Simulation summary

| crystal | space group | system | observed | theory | remark | result |
|---|---|---|---|---|---|---|
| ordered Si2.5Ge0.5C2 | I-4, no. 82 | - | - | PBE | - | a-axis lattice constant 7.272 Å; c lattice constant 4.625 Å |
| antiperovskite Ca3SnO | Pm-3m | H substituting for O, 1 in 7 | - | PBE | - | a-axis lattice constant 4.866 Å; average bond length at the dopant site (6 nearest neighbors) 2.538 Å; relative change in volume per atom 1.064 % |
| alpha-molybdenum trichloride | C2/m, no. 12 | - | a = 6.112, b = 9.782, c = 6.315 Å (300 K, powder X-ray diffraction, on the paper's own axes) | rVV10 | - | a-axis lattice constant 6.147 Å; cell parameter along the b axis 9.855 Å; c lattice constant 6.303 Å |
| β-TaNO | - | - | a = 4.967, b = 5.035, c = 5.183 Å (baddeleyite (monoclinic), 300 K, powder XRD, on the paper's own axes) | PBEsol | - | a-axis lattice constant 4.959 Å; cell parameter along the b axis 5.030 Å; c lattice constant 5.178 Å; theoretical density 11.01 g/cm³; mean nearest-neighbour distance 2.024 Å; β (conventional cell) 99.86 degrees |
| RhAl3 | Pm-3m | - | - | PBEsol | - | a-axis lattice constant 3.843 Å; theoretical density 5.378 g/cm³; mean nearest-neighbour distance 2.718 Å; shortest nearest-neighbor distance 2.718 Å |
| Pt3SSe5 | R3 | - | - | r²SCAN+D3(BJ) | - | a-axis lattice constant 6.404 Å; c lattice constant 15.71 Å |
| LiAlH4 | Cmm2 | under +0.75% of biaxial strain in the (110) plane | - | PBEsol | - | a-axis lattice constant 5.615 Å; cell parameter along the b axis 5.708 Å; c lattice constant 4.036 Å |
| B2NP | P3m1 | - | - | LDA | - | a-axis lattice constant 2.858 Å; c lattice constant 4.828 Å; theoretical density 3.237 g/cm³; mean nearest-neighbour distance 1.679 Å; average distance between P and its 4 nearest neighbours 1.867 Å |
| AlInGa2Sb4 | Pm, no. 6 | tellurium at the antimony position (next to 2 Al, 1 Ga and 1 In), x_Te = 25% | - | PBE | - | a-axis lattice constant 6.341 Å; cell parameter along the b axis 4.597 Å; c lattice constant 9.084 Å; average bond length at the dopant site (4 nearest neighbors) 2.853 Å; relative change in volume per atom 4.636 % |
| Ag4Ga4S6TeSe | P1, no. 1 | - | - | PBE | - | a-axis lattice constant 6.792 Å; cell parameter along the b axis 6.905 Å; c lattice constant 8.335 Å |
| SnSSe | P21/m | under +1.6% of biaxial strain in the (100) plane ({0001} on the underlying hexagonal axes) | - | PBE+D3(BJ) | - | a-axis lattice constant 5.821 Å; cell parameter along the b axis 3.818 Å; c lattice constant 6.596 Å |
| Pd6GeSi2 | P3 | Al substituting for Si (site 1 of 2), 1 in 6 | - | PBE | - | a-axis lattice constant 6.666 Å; c lattice constant 3.465 Å; average bond length at the dopant site (9 nearest neighbors) 2.614 Å; relative change in volume per atom 0.360 % |
| GeSi2N4 | I-42d | Se substituting for N, 1 in 16 | - | PBE | - | a-axis lattice constant 6.685 Å; c lattice constant 6.895 Å; average bond length at the dopant site (3 nearest neighbors) 2.306 Å; relative change in volume per atom 6.390 % |
| LiCaIrH6 | F-43m, no. 216 | - | - | PBE | - | a-axis lattice constant 7.028 Å |
| M'-yttrium tantalate | P2/c, no. 13 | zirconium at the tantalum position, 1 out of 4 | - | PBE | - | a-axis lattice constant 5.184 Å; cell parameter along the b axis 5.495 Å; c lattice constant 5.351 Å; average bond length at the dopant site (6 nearest neighbors) 2.134 Å; relative change in volume per atom 0.316 % |
| PtS | P42/mmc | - | a = 3.47, c = 6.11 Å (X-ray powder diffraction), density 10.04 g/cm³ (cooperite, tetragonal) | r2SCAN | - | a-axis lattice constant 3.496 Å; c lattice constant 6.111 Å; theoretical density 10.10 g/cm³; mean nearest-neighbour distance 2.322 Å; shortest nearest-neighbor distance 2.322 Å |
| TiMoS4 | P-6m2, no. 187 | arsenic at the sulfur position (next to 3 Ti), 1 out of 16 | - | PBE+D3(BJ) | - | a-axis lattice constant 3.200 Å; c lattice constant 12.00 Å; average bond length at the dopant site (3 nearest neighbors) 2.664 Å; relative change in volume per atom 0.127 % |
| ordered SnS0.5Te0.5 | R-3m, no. 166 | - | - | PBEsol | - | a-axis lattice constant 4.256 Å; c lattice constant 20.61 Å; theoretical density 6.117 g/cm³; mean nearest-neighbour distance 2.947 Å; shortest nearest-neighbor distance 2.892 Å |
| Li2RhGa | F-43m | - | a = 6.032 Å (diffraction) | PBEsol | - | a-axis lattice constant 5.948 Å |
| Ca2CuO2Br2 | - | selenium at the bromine position in a sheet, 1 out of 8 | - | PBEsol | - | a-axis lattice constant 3.825 Å; out-of-plane distance between the outermost atoms 5.964 Å; average bond length at the dopant site (5 nearest neighbors) 2.822 Å; ΔA_atom/A_atom 0.406 % |
| Na2MnCoAs2 | P-4m2, no. 115 | - | - | PBEsol | doubtful | a-axis lattice constant 3.882 Å; c lattice constant 6.993 Å |
| BiSb3Se2Te4 | Cm, no. 8 | - | - | PBE+D3(BJ) | - | a-axis lattice constant 19.71 Å; cell parameter along the b axis 4.207 Å; c lattice constant 7.297 Å; theoretical density 6.871 g/cm³; mean nearest-neighbour distance 2.983 Å; β (conventional cell) 97.00 degrees |
| LaMnAs | - | film, in (100) orientation,, ~8 Å thick, indexed on the ordered crystal's axes | - | PBEsol | - | a-axis lattice constant 3.998 Å; cell parameter along the b axis 7.474 Å; mean nearest-neighbour distance 2.521 Å; out-of-plane distance between the outermost atoms 6.238 Å |
| SrAl4 | I4/mmm, no. 139 | barium at the strontium position, 1 out of 5 | - | PBEsol | - | a-axis lattice constant 4.438 Å; c lattice constant 11.21 Å; average bond length at the dopant site (16 nearest neighbors) 3.495 Å; relative change in volume per atom 1.097 % |